First-principles data

Formula & Symmetry & Case & Functional & Remark & Result & expt. \\
\hline
Er & P63/mmc & - & rVV10 & - & bulk elastic modulus 47 GPa & bulk modulus = 41.1 GPa (measurement temperature between 1 and 300 K) \\
alpha-BaZn2As2 & Pnma & on the r2SCAN structure & LC-ωPBE & - & computed minimum vertical gap between the valence and conduction bands 4.69 eV & - \\
tin tetrafluoride & I4/mmm & - & PET-OMATPES (a learned potential that was trained on r2SCAN), at its own relaxed structure and not DFT's & - & formation energy per atom -2.61 eV per atom & formation enthalpy = -1188 kJ/mol (298.15 K) \\
NaCl-type potassium bromide & - & r2SCAN+rVV10 optimized structure & r2SCAN+rVV10 with independent particles and HSE06's gap, at 589 nm & - & index of refraction (n) 1.63; refractive index anisotropy (Δn) 0.000 & refractive index = 1.5599 (at 589.3 nm, 293 K) \\
gallium(III) phosphide & - & - & HSEsol & - & maximum phonon frequency at Γ with the non-analytical term correction 408 cm⁻¹; LO phonon frequency at Γ 408 cm⁻¹ & zone-centre LO phonon = 401.9 cm⁻¹ \\
Re2O7 & P212121 & - & PBE0 & it relaxed far from the starting structure & formation energy per atom -1.46 eV per atom & formation enthalpy = -297.5 kcal/mol (298 K) \\
chalcopyrite zinc silicon diphosphide & I-42d & - & optB86b-vdW & - & cell volume per atom 19.1 A^3/atom & - \\
A15 Cr3Ga & Pm-3n & - & r²SCAN & - & formation energy per atom -0.01 eV per atom & formation enthalpy = -0.1223 eV/atom (powder, 298 K, direct synthesis calorimetry) \\
magnesite (magnesium carbonate) & R-3c & - & vdW-DF2 & - & cell volume per atom 9.8 A^3/atom & volume = 9.32 Å³/atom (diffraction) \\
bismuth telluride chloride & P63mc & r2SCAN+rVV10 optimized structure & mBJ & - & computed minimum vertical gap between the valence and conduction bands 1.81 eV & band gap = 0.77 eV (an absorption edge that doping may raise slightly, at 5 K, by infrared transmission, on thin flakes) \\
L12 Cu3Au & Pm-3m & - & r2SCAN+rVV10 & - & formation energy per atom -0.04 eV per atom & formation enthalpy = -29 kJ/mol (320 K) \\
BaV6O11 & P63/mmc & - & LDA & - & effective isotropic shear modulus μ 107 GPa; isotropic modulus of elasticity E 277 GPa; ν_iso 0.300; single-crystal elastic constant C11 392 GPa; single-crystal elastic constant C12 179 GPa; single-crystal elastic constant C13 156 GPa & - \\
orthorhombic heptachromium tricarbide & - & - & PBE0 & - & local spin moment on Cr 2.99 μB & - \\
NaCl-type rubidium iodide & - & - & optB88-vdW & - & a 7.312 Å & a = 7.34 Å \\
alpha-MnAs & P63/mmc & - & rVV10 & - & formation energy per atom -0.14 eV per atom & formation enthalpy = -57.3 kJ/mol (kaneite, single crystal, 298.15 K) \\
table salt & - & using the r²SCAN-relaxed structure & HISS & - & computed minimum vertical gap between the valence and conduction bands 7.29 eV & band gap = 9.0 eV \\
BaCuB2O5 & C2 & - & HSE06+D3 & - & cell volume per atom 12.8 A^3/atom & volume = 13.04 Å³/atom (diffraction) \\
rutile zinc difluoride & - & - & HSE06+D3 & - & static dielectric constant ε0 7.5 & - \\
strontium diazide & Fddd & - & r2SCAN0 & - & ε∞ 2.73 & - \\
spinel CdFe2O4 & Fd-3m & - & HSE06+D3 & in its own antiferromagnetic order & magnetic moment 0.00 μB/atom & - \\
wulfenite (lead(II) molybdate) & - & - & HSE06+D3 & D3 may have made this false; the highest of several in any direction & LO phonon frequency at Γ 930 cm⁻¹ & - \\
spinel tin(IV) nitride & - & - & r²SCAN & - & a 9.042 Å & a = 9.037 Å (γ, spinel) \\
GdCd4O(BO3)3 & Cm & - & PBE0 & - & local spin moment on Gd 6.86 μB & - \\
caesium triborate & P212121 & using the r²SCAN-relaxed structure & an optimally tuned hybrid with spin-orbit coupling & - & computed energy gap 9.33 eV & optical gap = 7.42 eV (absorption edge) \\
barium manganese trioxide & P63mc & - & vdW-DF3-opt2 & without LO-TO splitting & ω_max(Γ) 656 cm⁻¹ & highest zone-centre phonon = 663 cm⁻¹ (polycrystal, 300 K, infrared reflectivity) \\
CsLu7Se11 & Cmce & - & GGA-PBE & - & a 16.082 Å; lattice parameter b 13.984 Å; lattice parameter c 19.708 Å & a = 15.849, b = 13.858, c = 19.509 Å (293 K, diffraction, on the paper's own axes) \\
tetragonal palladium(II) sulfide & - & - & revPBE & - & a 6.558 Å; lattice parameter c 6.708 Å & a = 6.429, c = 6.608 Å (PdS type, tP16) \\
YNiC2 & Amm2 & - & PBE+D3 & - & cell volume per atom 11.9 A^3/atom & - \\
7M weberite calcium pyrotantalate & - & - & revPBE+D3 & - & formation energy per atom -3.00 eV per atom & - \\
ScCl3 & R-3 & - & SCAN & - & computed energy gap 4.22 eV & - \\
monoclinic neodymium dititanate & P21 & - & r2SCAN0 & - & a 7.634 Å; lattice parameter b 5.459 Å; lattice parameter c 13.019 Å; β 98.49 deg & a = 7.67, b = 5.46, c = 12.99 Å (on the paper's own axes) \\
arsenic(III) iodide & R-3 & - & vdW-DF-cx & it relaxed far from the starting structure & a 7.064 Å; lattice parameter c 19.993 Å & a = 7.208, c = 21.415 Å (rhombohedral molecular, 300 K, hexagonal setting, synchrotron powder XRD) \\